YPb2TaO6 in P4/mmm, at 12 GPa | MACE-MPA-0 (machine-learned potential) | atomic volume: 14 A^3/atom
NbAs in I4_1md | SevenNet-0 (machine-learned potential) | atomic volume: 18 A^3/atom; vs measured: volume 17.39 Å³/atom (diffraction)